KRbLaYTe4 [P2/m], +1.6% biaxial strain in the (001) plane by SOGGA -> calculated minimum direct band gap 1.386 eV
Mg2C3 [C2/m] by DFT-HSE06 -> calculated minimum direct band gap 3.129 eV
SnFBr [C2/m], at 6 GPa by DD-PBE0 -> calculated minimum direct band gap 2.976 eV
SnI2 [R-3m] by GW (G0W0 from PBE) -> calculated minimum direct band gap 2.639 eV [experiment: SnI2 (layered 2H-PbI2 type (1T) monolayer, P-3m1): band gap 2.94 eV (monolayer, film, scanning tunnelling spectroscopy)]
Rb4BeAs2 [R-3m], on the lattice of Cs4BeAs2 by DD-PBE0+SOC -> calculated minimum direct band gap 1.593 eV
Zn₂TiSnO₆ [R3, No. 146] by DD-r²SCANH+SOC -> calculated minimum direct band gap 5.311 eV
KLi2F3 [Immm], -0.8% biaxial strain in the (010) plane by DFT-HSE06 -> calculated minimum direct band gap 9.429 eV, energy relative to the unstrained structure 0.374 meV/atom, average of the two in-plane principal stresses (tension taken as positive) -0.656 GPa
MgZn₂S₃ [P4̄m2, No. 115] by evGW0@PBEsol -> calculated minimum direct band gap 3.862 eV
potassium diiodoaurate(I) [P6₃/mmc, No. 194] by HISS+SOC -> calculated minimum direct band gap 4.190 eV, hole conductivity effective mass (directional harmonic mean) 1.186 m₀, Hill shear modulus 1.27 GPa, Hill Young's modulus EH 3.60 GPa, elastic modulus C11 7.33 GPa, elastic modulus C12 4.80 GPa
ScInN₂ [P4/nmm, No. 129] by RS-DDH -> calculated minimum direct band gap 1.554 eV
FrAgHgS₂ [I4̄m2, No. 119] by WC -> calculated minimum direct band gap 0.201 eV
NaHClBr [Cm, No. 8], +0.75% biaxial strain in the (100) plane by HISS+SOC -> calculated minimum direct band gap 6.267 eV
K₂Na₂TiTe₄ [C222, No. 21] by DFT-HSE06 -> calculated minimum direct band gap 2.191 eV
Ag₂POF₅ [Imm2, No. 44] by GW (G0W0 from r²SCAN) -> calculated minimum direct band gap 5.314 eV
CsAgF₂ [R3̄m, No. 166] by DFT-r2SCAN -> calculated minimum direct band gap 3.985 eV
zinc-blende boron monophosphide, +2% uniaxial strain along [110], other dimensions held by B1WC -> calculated minimum direct band gap 4.166 eV [experiment: BP (F-43m): smallest direct gap 4.25 eV (film, photo- and electroreflectance)]
scheelite-type lutetium vanadate [I4₁/a, No. 88] by N12-SX -> calculated minimum direct band gap 4.041 eV [experiment: LuVO4 (I41/amd): optical gap 3.76 eV (at an unstated temperature, by optical absorption, on a single crystal)]
SnGe₂SiO₈ [Cmmm, No. 65] by evGW@r²SCAN -> calculated minimum direct band gap 4.939 eV
In2BP3 [I-4m2] by M11 -> calculated minimum direct band gap 5.447 eV
NaAlS₂ [I4̄2d, No. 122] by DFT-HSE06 -> calculated minimum direct band gap 4.768 eV
CaMo₂O₄ [I4₁/amd, No. 141] by r²SCAN0 -> calculated minimum direct band gap 3.767 eV, largest atomic spin magnetic moment 1.872 μ_B
chalcopyrite CdGeP2 [I-42d], +1% biaxial strain in the (001) plane by DFT-HSE06 -> calculated minimum direct band gap 1.581 eV, energy relative to the unstrained structure 1.405 meV/atom, average of the two in-plane principal stresses (tension taken as positive) 0.990 GPa [experiment: unstrained CdGeP2 (chalcopyrite, I-42d): band gap 1.8 eV (298 K)]
black P [Cmce] by optPBE-vdW (remark: doubtful: the gap is so narrow that the bands may be crossed or inverted) -> calculated minimum direct band gap 0.079 eV [experiment: band gap 0.3 eV (black phosphorus, direct)]
HfOHI [R3̄m, No. 166] by HSE06+D3(BJ) -> calculated minimum direct band gap 3.531 eV, hole conductivity effective mass (directional harmonic mean) 0.451 m₀, Hill shear modulus 35.51 GPa, Hill Young's modulus EH 90.11 GPa, elastic modulus C11 193.6 GPa, elastic modulus C12 61.68 GPa
ZrSnBr₈ [P2, No. 3] by B3LYP+SOC -> calculated minimum direct band gap 3.059 eV
Cd₃Zn₃SeTe₅ [P3m1, No. 156], at 0.5 GPa by r²SCAN0 -> calculated minimum direct band gap 2.120 eV
Mg₂Cd₃S₅ [I4̄m2, No. 119] by DFT (LDA) -> calculated minimum direct band gap 1.719 eV
KGaTe₂ [I4/mcm, No. 140] by MS-PBEl -> calculated minimum direct band gap 1.270 eV
Pb₄SSe₂Te [R3m, No. 160] by DFT-HSE06 -> calculated minimum direct band gap 0.928 eV
MgLiVO₄ [Cmcm, No. 63], at 10 GPa by optB88-vdW -> calculated minimum direct band gap 3.683 eV [experiment: MgLiVO4 (Cmcm) at ambient pressure: band gap 3.43 eV (powder, UV-Vis diffuse reflectance)]
Mg2SeTe [I-42d], -1.5% biaxial strain in the (100) plane by evGW0@PBEsol -> calculated minimum direct band gap 3.640 eV
In₃GaS₄ [R3m, No. 160], on the lattice of In3GaSe4 by RS-DDH -> calculated minimum direct band gap 1.515 eV